{"compound": "Ta5Nb3", "space_group": "P4/mmm", "system": "-0.75% biaxial strain in the (001) plane", "method": "DFT-r2SCAN", "unit-cell edge length a [Å]": 3.280, "c [Å]": 13.34, "theoretical density [g/cm3]": 13.69, "⟨dNN⟩ [Å]": 2.852, "shortest center-to-vertex distance in the Nb coordination polyhedron [Å]": 2.852, "maximum distance from Nb to its first-shell neighbors [Å]": 2.857}
{"compound": "PS3F", "space_group": "Pc", "system": "+2.4% biaxial strain in the (100) plane", "method": "HSE06+D3", "unit-cell edge length a [Å]": 5.959, "b [Å]": 6.676, "c [Å]": 7.269, "theoretical density [g/cm3]": 1.961, "⟨dNN⟩ [Å]": 1.816, "shortest center-to-vertex distance in the S coordination polyhedron [Å]": 1.888}
{"compound": "Na3VTe4", "space_group": "#160", "system": "at 4.5 GPa", "method": "DFT-PBEsol", "unit-cell edge length a [Å]": 10.45, "c [Å]": 6.397, "theoretical density [g/cm3]": 5.195, "⟨dNN⟩ [Å]": 2.699, "shortest center-to-vertex distance in the V coordination polyhedron [Å]": 2.496, "maximum distance from V to its first-shell neighbors [Å]": 2.496}
{"compound": "Fe3Pt2Ni", "space_group": "#12", "system": "at 9 GPa", "method": "DFT-PBEsol", "unit-cell edge length a [Å]": 12.73, "b [Å]": 2.609, "c [Å]": 4.449, "theoretical density [g/cm3]": 13.93, "⟨dNN⟩ [Å]": 2.512}
{"compound": "PtCu", "space_group": "#5", "system": "(100) in-plane biaxial strain of -3.6%", "expt.": "unstrained PtCu (rhombohedral mineral, R-3m): density 15.63 g/cm³ (calculated from X-ray cell)", "method": "DFT-r2SCAN", "unit-cell edge length a [Å]": 9.558, "b [Å]": 5.191, "c [Å]": 4.436, "theoretical density [g/cm3]": 16.41, "⟨dNN⟩ [Å]": 2.542, "shortest center-to-vertex distance in the Cu coordination polyhedron [Å]": 2.525}
{"compound": "W2Ir3Co3", "space_group": "#187", "system": "(11-20) in-plane biaxial strain of +0.75%", "method": "DFT-PBEsol", "unit-cell edge length a [Å]": 5.376, "c [Å]": 4.216, "theoretical density [g/cm3]": 17.76, "⟨dNN⟩ [Å]": 2.605, "shortest center-to-vertex distance in the Ir coordination polyhedron [Å]": 2.596, "maximum distance from Ir to its first-shell neighbors [Å]": 2.759}
{"compound": "Cs2MgIBr3", "space_group": "#71", "system": "at 1.5 GPa", "method": "DFT-r2SCAN", "unit-cell edge length a [Å]": 5.279, "b [Å]": 5.624, "c [Å]": 17.54, "theoretical density [g/cm3]": 4.189, "⟨dNN⟩ [Å]": 2.916, "mean distance between the cesium site and the 9 closest atoms [Å]": 3.779}
{"compound": "C20H16Br2", "space_group": "#2", "system": "at 1.5 GPa", "method": "HSE06+D3", "unit-cell edge length a [Å]": 4.166, "b [Å]": 7.299, "c [Å]": 12.27, "theoretical density [g/cm3]": 1.899, "⟨dNN⟩ [Å]": 1.178, "shortest center-to-vertex distance in the H coordination polyhedron [Å]": 1.080}
{"compound": "Mg3Hg2STe4", "space_group": "#160", "system": "ε_[1-100] = +3%, uniaxial", "method": "DFT-HSE06", "unit-cell edge length a [Å]": 4.584, "c [Å]": 54.69, "theoretical density [g/cm3]": 5.200, "⟨dNN⟩ [Å]": 2.730, "shortest center-to-vertex distance in the Te coordination polyhedron [Å]": 2.772, "maximum distance from Te to its first-shell neighbors [Å]": 2.837}
{"compound": "Tl2MnNiF7", "space_group": "#74", "method": "PBE+U", "unit-cell edge length a [Å]": 7.777, "b [Å]": 10.86, "c [Å]": 8.314}
{"compound": "Mn2Fe3Pt3", "space_group": "R3m", "method": "DFT-PBEsol", "remark": "doubtful: the run may have ended in a false, metastable or unconverged electronic or spin state", "unit-cell edge length a [Å]": 2.710, "c [Å]": 50.74, "theoretical density [g/cm3]": 13.31, "⟨dNN⟩ [Å]": 2.596, "shortest center-to-vertex distance in the Pt coordination polyhedron [Å]": 2.643, "maximum distance from Pt to its first-shell neighbors [Å]": 2.710}
{"compound": "Sr2Ca2Sb2S", "space_group": "I4/mmm", "method": "DFT-HSE06", "unit-cell edge length a [Å]": 5.190, "c [Å]": 17.16, "theoretical density [g/cm3]": 3.815, "⟨dNN⟩ [Å]": 2.922}
{"compound": "TiPtSe3Te", "space_group": "#8", "system": "at 1.5 GPa", "method": "r2SCAN+rVV10", "unit-cell edge length a [Å]": 13.65, "b [Å]": 3.630, "c [Å]": 6.129, "theoretical density [g/cm3]": 7.429, "⟨dNN⟩ [Å]": 2.504, "mean distance between the titanium site and the 8 closest atoms [Å]": 2.745}
{"compound": "Ni2MnGa", "space_group": "#139", "system": "at 5 GPa", "expt.": "Ni2MnGa (L21, Fm-3m) at ambient pressure: density 8.09 g/cm³ (powder, X-ray density from cell 5.835 A, X-ray diffraction); Ni2MnGa (non-modulated tetragonal martensite, I4/mmm) at ambient pressure: a = 3.852, c = 6.58 Å", "method": "DFT-PBEsol", "unit-cell edge length a [Å]": 3.699, "c [Å]": 6.616, "theoretical density [g/cm3]": 8.882, "⟨dNN⟩ [Å]": 2.481, "shortest center-to-vertex distance in the Mn coordination polyhedron [Å]": 2.481, "maximum distance from Mn to its first-shell neighbors [Å]": 2.615}
{"compound": "Hf2Pt2GaBi", "space_group": "P-4m2", "method": "DFT-r2SCAN", "unit-cell edge length a [Å]": 4.461, "c [Å]": 6.301, "theoretical density [g/cm3]": 13.59, "⟨dNN⟩ [Å]": 2.718}
{"compound": "C22H8S6", "space_group": "#2", "expt.": "a = 3.894, b = 14.334, c = 16.551 Å (single crystal, 298 K, single-crystal X-ray diffraction, on the paper's own axes)", "method": "r2SCAN+D3(BJ)", "unit-cell edge length a [Å]": 3.865, "b [Å]": 14.16, "c [Å]": 16.53, "theoretical density [g/cm3]": 1.799, "⟨dNN⟩ [Å]": 1.312, "shortest center-to-vertex distance in the H coordination polyhedron [Å]": 1.081}